We ran PET-OMAD-S (machine-learned potential) on tetragonal ordered Cd₀.₅Hg₀.₅S (P4̄m2) (remark: without LO-TO splitting) and found that its top zone-centre optical mode is 277 cm-1.
We ran PBEsol on trigonal BeSeTeZn (P3m1) (+0.75% biaxial strain in the (0001) plane) (remark: without LO-TO splitting) and found that its top zone-centre optical mode is 506 cm-1.
When WGeSi (Fdd2) is calculated with PET-OMat-S (machine-learned potential) (remark: without LO-TO splitting), the top zone-centre optical mode is 341 cm-1.
We ran EAM (force field) on CoCu2Al (P4/mmm) (remark: doubtful: it relaxed to a cell whose proportions differ from the given one's by over 8%; without LO-TO splitting) and found that its top zone-centre optical mode is 305 cm-1.
When cubic MoNiTiW (F4̄3m) is calculated with PBEsol (remark: without LO-TO splitting), the top zone-centre optical mode is 255 cm-1.
When tetragonal LaRh₂Si₂ (I4/mmm) is calculated with PBEsol (remark: without LO-TO splitting), the top zone-centre optical mode is 360 cm-1.
We ran PBEsol on hexagonal N₂TiW (P6̄m2) (remark: without LO-TO splitting) and found that its top zone-centre optical mode is 627 cm-1.
We ran PET-OMat-S (machine-learned potential) on tetragonal CLi₂P₂ (I4/mmm) (remark: without LO-TO splitting) and found that its top zone-centre optical mode is 1221 cm-1.
When orthorhombic B₂NP (Pmc2₁) is calculated with PBEsol (remark: without LO-TO splitting), the top zone-centre optical mode is 956 cm-1.
When zinc-blende aluminum arsenide is calculated with LDA (remark: without LO-TO splitting), the top zone-centre optical mode is 362 cm-1. When AlAs (F-43m) is measured, the highest zone-centre phonon is 363 cm⁻¹ (zinc blende, Raman).
When AuCu3-type YIn3 (Pm-3m) is calculated with LDA (remark: without LO-TO splitting), the top zone-centre optical mode is 174 cm-1.
When InAl2P2Sb (P3m1) is calculated with PBEsol (remark: without LO-TO splitting), the top zone-centre optical mode is 403 cm-1.
We ran r²SCAN on orthorhombic AlCuRh₂ (Pmm2) (remark: without LO-TO splitting) and found that its top zone-centre optical mode is 328 cm-1.
When WPdSi (F-43m) is calculated with r²SCAN (remark: without LO-TO splitting), the top zone-centre optical mode is 251 cm-1.
We ran LDA on B1 tantalum carbide (at 12 GPa) (remark: without LO-TO splitting) and found that its top zone-centre optical mode is 602 cm-1.
We ran PBE on tetragonal yttrium dicarbide (-2% uniaxial strain along [001]) (remark: without LO-TO splitting) and found that its top zone-centre optical mode is 1679 cm-1.
When galena (lead sulfide) is calculated with PBEsol (remark: without LO-TO splitting), the top zone-centre optical mode is 70 cm-1. In the lab, it shows a highest zone-centre phonon of 65.04 cm⁻¹ (300 K, zone-centre TO phonon).
We ran PET-MAD-S 1.6 (machine-learned potential) on orthorhombic C₂TiW (Pmm2) (remark: without LO-TO splitting) and found that its top zone-centre optical mode is 628 cm-1.
We ran PET-MAD-S 1.6 (machine-learned potential) on trigonal CHfW (P3m1) (remark: without LO-TO splitting) and found that its top zone-centre optical mode is 632 cm-1.
When B2 YZn (Pm-3m) (+3% uniaxial strain along [001], other dimensions held) is calculated with r²SCAN (remark: without LO-TO splitting), the top zone-centre optical mode is 140 cm-1.
We ran PBEsol on tetragonal ordered Hf₀.₅Ti₀.₅N (P4/nmm) (remark: without LO-TO splitting) and found that its top zone-centre optical mode is 632 cm-1.
When HfTaCN (P4/mmm) is calculated with MACE-MPA-0 (machine-learned potential) (remark: without LO-TO splitting), the top zone-centre optical mode is 528 cm-1.
When trigonal MoW₂ (P3̄m1) is calculated with r²SCAN (remark: without LO-TO splitting), the top zone-centre optical mode is 232 cm-1.
We ran PBEsol on alpha-tin (remark: without LO-TO splitting) and found that its top zone-centre optical mode is 183 cm-1. When Sn (diamond cubic (alpha-Sn), Fd-3m) is measured, the highest zone-centre phonon is 198 cm⁻¹ (film, 300 K, Raman spectroscopy).